crystal, symmetry, system, lab value, theory, remark, result
cubic NbIr₃, Pm3̄m, "biaxial ε∥ = +2.25%, (001) plane", unstrained NbIr3 (Pm-3m): volume = 14.72 Å³/atom (diffraction), r2SCAN, -, atomic volume 15 A^3/atom
LaRhAu2, I4/mmm, -, -, LDA, -, enthalpy of formation -0.6 eV per atom
orthorhombic AgCu₂PS₄, Pmn2₁, "biaxial ε∥ = -0.8%, (001) plane", -, PBEsol, doubtful, ⟨ε∞⟩ 9.380; mean long-wavelength refractive index 3.063
AgS2, Pa-3, -, -, PET-OMAD-S (machine-learned potential), without LO-TO splitting, highest Γ-point phonon frequency 540 1/cm
hexagonal NbB₂, -, -, -, optPBE-vdW, -, DOS within ~0.4 eV of EF 0.362 states/eV per atom; direction-averaged Drude plasma frequency 8.370 eV; free-carrier plasma energy in the ab plane 8.303 eV; Drude ħω_p (c-axis component) 8.503 eV; directionally averaged resistivity–mean free path product 5.989 10⁻¹⁶ Ω m²; product of resistivity and electron mean free path in the ab plane 6.026 10⁻¹⁶ Ω m²
orthorhombic Mg₃PbSe₄, Pmmm, -, -, PBEsol, -, hole effective mass (harmonic mean over directions) 0.272 m₀; G_Hill 35.67 GPa; modulus of elasticity (Hill average) 89.47 GPa; Poisson's ratio (Voigt–Reuss–Hill average) 0.254; polycrystalline longitudinal sound velocity 4.449 km s⁻¹
tetragonal Sr₂CaO₂ClBr, I4mm, -, -, PBEsol, -, second-order elastic constant C33 81.53 GPa; second-order elastic constant C44 11.97 GPa; Poisson's ratio (Voigt–Reuss–Hill average) 0.295; polycrystalline longitudinal sound velocity 4.713 km s⁻¹; aggregate shear-wave velocity VS 2.542 km s⁻¹; θD^el 308.1 K
K2HfCl4Br2, I4/m, -, -, evGW0@r²SCAN, -, calculated minimum vertical band gap 7.029 eV
cubic HfGe, Fm3̄m, -, -, PBEsol, -, atomic volume 19 A^3/atom
cubic CaPdF₆, Fm3̄m, "biaxial ε∥ = +1%, (111) plane", -, PBEsol, without LO-TO splitting, highest Γ-point phonon frequency 620 1/cm
tetragonal NaCuC₂, P4/mmm, +1% uniaxial strain parallel to [100], -, DD-r²SCANH, -, calculated electronic band gap 2.6 eV
hexagonal ordered LiTa₀.₅Nb₀.₅O₂, P6̄m2, 1/1 superlattice, -, PET-OMat-S+D3(BJ) (machine-learned potential), -, mean κ_lat (T = 300 K) 19.60 W m⁻¹ K⁻¹; basal-plane (⊥ c) lattice thermal conductivity at room temperature 27.95 W m⁻¹ K⁻¹; lattice contribution to the c-axis thermal conductivity at room temperature 2.909 W m⁻¹ K⁻¹; directionally averaged lattice thermal conductivity at room temperature without isotope scattering 19.80 W m⁻¹ K⁻¹
orthorhombic BeHgS₂, Pmc2₁, -, -, SCAN+rVV10, -, electron effective mass m* 0.21 m₀
TaGa, Cmcm, -, -, BEEF-vdW, -, DOS within ~0.2 eV of EF 0.236 states/eV per atom; ⟨vF⟩ 4.862 10⁵ m/s; direction-averaged Drude plasma frequency 3.379 eV; directionally averaged resistivity–mean free path product 25.35 10⁻¹⁶ Ω m²
trigonal In₅GaSb₅As, P3m1, -, -, PBEsol, -, calculated electronic band gap 0.0 eV
tetragonal InBN₂, P4̄m2, 1.5 GPa, -, r2SCAN, -, relative volume variation -0.671 %